Computed values

Q: What does TM give for neutral antisite cobalt on the aluminum sublattice (next to 10 Al and 1 Fe) in Al12 Co1 Fe1 [Amm2, orthorhombic] (28-atom cell)?
A: The average DOS within approximately ±0.4 eV of the Fermi level is 0.360 states/eV per atom.

Task: estimate the HSE06 result for a (10-10)-oriented Cl6 Ge1 Mn1 Tl2 surface [R-3, rhombohedral] (8.3 Å film) (remark: not the ground state).
Answer: net magnetic moment μ 0.50 μB/atom

Task: estimate the PBEsol result for Li2TiF6 [P-31m].
Answer: ΔH_f -3.27 eV per atom

Task: estimate the r2SCAN+D3(BJ)-ATM result for a (110)-oriented Be1 Cd2 O3 surface [Cmc2_1, orthorhombic] (10.0 Å film).
Answer: EA 4.87 eV

Task: estimate the PBEsol result for Sb1 Te1 U1 [P4/nmm, tetragonal].
Answer: net magnetic moment μ 0.84 μB/atom
When Sb1 Te1 U1 (P4/nmm) is measured, the saturation moment per atom is 0.64 μB (5 K, spontaneous moment from easy-axis magnetisation).

Task: estimate the PBEsol result for Ca2Zn3Ga4Al [P-4m2].
Answer: average DOS within approximately ±0.4 eV of the Fermi level 0.292 states/eV per atom

Task: estimate the LDA result for the (0001) surface of In2Te3 [R-3c] (10.0 Å film).
Answer: EA 5.51 eV

Task: estimate the HLE17 result for a free-standing 2D crystal of Br6 Sr1 Th1 [Pmma, orthorhombic] (2 layers).
Answer: E_vac − E_VBM 8.25 eV